Simulation summary

Formula  Space group  System  Method  Remark  Result  observed
potassium iodide (KI3)  Pnma, #62  (010) surface plane  r2SCAN meta-GGA  -  ionization potential (IP) 6.2 eV  -
calcium titanium oxide (Ca2Ti3O8)  C2/m, #12  -  HSEsol  -  static relative permittivity 34  -
elpasolite Cs2NaSbCl6  -  -  r2SCAN+rVV10, averaged at 300 K  -  mean hole effective mass m_h* 2.48 m_e  -
CuGe2As3  Cc, #9  -  a learned potential, harmonic, on a structure that the potential relaxed and DFT didn't  -  lowest Γ-point optical phonon frequency from a machine-learned potential (negative if imaginary) 55 1/cm; highest zone-centre mode wavenumber from an ML force field neglecting LO/TO splitting 292 1/cm; lowest cell-doubling zone-boundary phonon frequency (MLIP, imaginary modes shown as negative) 46 1/cm; largest imaginary phonon frequency from a machine-learning potential (given as negative, 0 if none) 0 1/cm; MLIP maximum phonon frequency 296 1/cm; average phonon frequency from a machine-learning interatomic potential 181 1/cm  -
barium chromium oxide (Ba3CrO5)  I4/mcm, #140  -  r2SCAN+U  -  theoretical bandgap 1.8 eV  -
samarium platinum germanide (SmPtGe)  Pnma, #62  -  PBEsol with the coupling to phonons  -  electronic specific heat coefficient γ 5.64 mJ/(mol K²)  -
Pb2B2O5  P1, #1  -  HSE06 hybrid DFT  -  formation energy from the elements -1.9 eV/atom  -
La2Zr2O5Se2  I4/mmm, #139  -  DD-RSH-CAM with spin-orbit coupling  -  theoretical bandgap 3.1 eV  -
strontium samarium aluminum oxide (SrSmAlO4)  I4mm, #107  temperature: 300  Boltzmann equation in the hybrid HSE06  -  orientationally averaged κ_ph at T = 300 K from the BTE with HSE06 force constants 5.84 W/mK; HSE06-BTE phonon thermal conductivity at 300 K, minimised over all directions 4.72 W/mK; ratio of largest to smallest principal lattice thermal conductivity at 300 K from the phonon Boltzmann equation at the HSE06 level 1.36; mode-averaged relative phonon linewidth ⟨Γ/ω⟩ (HSE06 + BTE, 300 K) 4.28 %; fractional contribution of the wave-like channel to κ_ph at T = 300 K (BTE, HSE06 force constants) 7.88 %  -
SrHfP2  R-3m  -  r2SCAN meta-GGA  -  crystal density 5.99 g cm⁻³; energy relative to the most stable decomposition products -57 meV/atom; E_coh per atom 5.13 eV/atom; Fermi-level density of states 0.09 per eV per atom  -
ZnInPS  R3m, #160  -  r2SCAN meta-GGA  -  magnetic moment 0.0 μB/atom  -
half-Heusler HoPtSb  -  -  r2SCAN+rVV10  -  bulk modulus K 116 GPa  -
tungsten cobalt carbide (W4Co2C)  Fd-3m, #227  -  r2SCAN meta-GGA  -  median-to-maximum ratio of the plasma frequencies along the three principal axes 1; flat-surface solar absorptance 40 %; T_vis (daylight, 200 nm thick film) 0.00 %; quasi-static Q_LSPR (−ε_1/ε_2) at 555 nm 0.00; reflectivity R(λ = 555 nm) 55 %; polarization-dependent reflectance difference (555 nm) 0 points  -
intermetallic BaPdCuAl5  P4mm, #99  -  r2SCAN, with independent particles  -  extinction coefficient κ of the film at a wavelength of 193 nm 1.73; thin-film refractive index (n) at λ = 193 nm 0.90; absorber thickness for OD = 3 at λ = 193 nm 66 nm  -
intermetallic V3Sn  Pm-3n, #223  (111) surface plane  r2SCAN meta-GGA  -  WF 4.1 eV  -
lithium tin bromide (LiSnBr3)  R3c, #161  -  HSE06 hybrid DFT  -  theoretical bandgap 3.8 eV  -
SrPd2Ga2  P4/nmm  (112) surface  r2SCAN meta-GGA  -  surface energy 0.9 J m⁻²  -
Sc4Se3S  Cmmm  -  r2SCAN meta-GGA  -  magnetic moment 0.0 μB/atom  -
ordered MgGe0.5Si0.5N2  Pmn21, #31  -  HSE06 hybrid DFT  -  theoretical direct gap E_g^dir 4.00 eV; theoretical electronic band gap E_g with SOC included 4.00 eV  -
yttrium niobium oxide (YNb3O9)  Pmc21, #26  -  r2SCAN meta-GGA  -  volume 13 Å³ per atom  -
BaMg6Zn2  P2/m  -  r2SCAN meta-GGA  -  spectral width of the hyperbolic region 0.00 eV; C* (CIE L*C*h) 1; L* 89; a* (CIE 1976 L*a*b*) 0.00; b* -1; lowest principal plasma energy 4.31 eV  -
Ag2InGaTe4  I-4  -  HSE06 hybrid DFT  -  theoretical direct gap E_g^dir 1.10 eV; theoretical electronic band gap E_g with SOC included 0.86 eV; crystal density 5.81 g cm⁻³; energy relative to the most stable decomposition products 2 meV/atom  AgGa0.5In0.5Te2 (alloy, I-42d): band gap 1.12 eV (film, 295 K, optical absorption edge), band gap 1.14 eV (film, optical absorption)
YTh3  C2/m  -  r2SCAN meta-GGA  -  crystal density 10.12 g cm⁻³; energy relative to the most stable decomposition products 45 meV/atom; E_coh per atom 5.44 eV/atom; Fermi-level density of states 1.34 per eV per atom  -
cherepanovite (RhAs)  -  -  r2SCAN+rVV10  -  bulk modulus K 179 GPa  -
PdAu2Pb2  R-3m  spin-orbit: if heavy  Eliashberg theory (on r2SCAN's linear response, with PBEsol's spin-orbit correction)  -  r2SCAN superconducting coherence length in the clean limit, including any spin-orbit correction 606 nm; r2SCAN λ⟨ω²⟩ with spin-orbit correction where applied 38 meV²  -
chromium oxide (Cr6O11)  P-1, #2  (01-1) surface plane  r2SCAN meta-GGA  -  surface energy 1.4 J m⁻²  -
calcium tin selenide (Ca3SnSe4)  P4/mmm, #123  -  r2SCAN+rVV10  -  volume 26 Å³ per atom  -
strontium copper silicide (Sr3Cu2Si3)  Cmcm, #63  -  isotropic Eliashberg theory in r2SCAN  -  isotropic Eliashberg T_c 0.4 K  -
Ca3ZnTe4  P-43m  wavelength: 355, thickness: 2000, diameter: 80, bias: 5, gap: HSE06, bands: semilocal, shift: 0.76  HSE06, with r2SCAN's spin-orbit correction and a shift set by hand  with an input set by hand  theoretical energy gap of the photodiode's absorbing layer 3.20 eV  -
InSb2Te  P-3m1  -  r2SCAN+rVV10  -  magnetic moment 0.0 μB/atom  -
CuCo2SiO5  C2/m  -  r2SCAN+U  -  magnetic moment 0.0 μB/atom  -
intermetallic Ca5Hg3  I4/mcm, #140  (001) surface plane  r2SCAN meta-GGA  -  WF 3.0 eV  -